When ferroelectric LiNbO3 (at 3 gigapascals) is calculated with PBEsol, the volume is 10 Å³/atom. In experiments on LiNbO3 (R3c) at ambient pressure, the volume is 10.62 Å³/atom (293 K, diffraction). We ran PBE on In2Al2As3P (space group P1) and found that its volume is 26 Å³/atom. We ran HSE06@PBE on a free-standing 2D crystal of SnCl2 and found that its electron affinity is 4.1 eV. When TiTaRuCo5 (space group Pmm2) ((100) in-plane biaxial strain of +2%) is calculated with PBEsol (remark: doubtful: it relaxed to a cell whose proportions differ from the given one's by over 8%), the density of states within about 0.2 eV of the Fermi level is 1.169 states/eV per atom, the energy relative to the unstrained cell is 9.978 meV/atom and the mean in-plane stress, positive in tension is 6.775 GPa. When Ti2VSnSe8 (space group P-3m1) (on the lattice of Hf2VSnSe8) is calculated with PBE+D3(BJ), the magnetic moment is 0.1 μB/atom. When LuGaGe (space group Imma) is calculated with MACE-MPA-0 (machine-learned potential), the volume is 20 Å³/atom. When Fe2PtNi (space group Pmm2) is calculated with LDA, the magnetic moment is 1.5 μB/atom. When L10 NiFe (space group P4/mmm) (at 5 GPa) is calculated with PW91, the volume is 11 Å³/atom. As measured, NiFe (P4/mmm) at ambient pressure has a volume of 11.49 Å³/atom (diffraction). We ran PBE on PdNi (space group P-3m1) ((0001) in-plane biaxial strain of -1%) and found that its magnetic moment is 0.5 μB/atom. We ran PBE on a free-standing 2D crystal of TiSn2S4Se2 (remark: doubtful) and found that its electron affinity is 5.8 eV. We ran PBEsol on Cd3SeTe2 (space group Imm2) (sheared by +1.2% between the [010] and [100] axes) and found that its mean distance to the nearest neighbour is 2.690 Å, its shortest distance from Cd to its first shell of neighbours is 2.634 Å and its longest distance from Cd to its first shell of neighbours is 2.803 Å. When NaAg4Br5 (space group C2/m) ((001) in-plane biaxial strain of +1.6%) is calculated with PBE (remark: doubtful), the hole mass (harmonic mean over directions) is 0.758 m_e.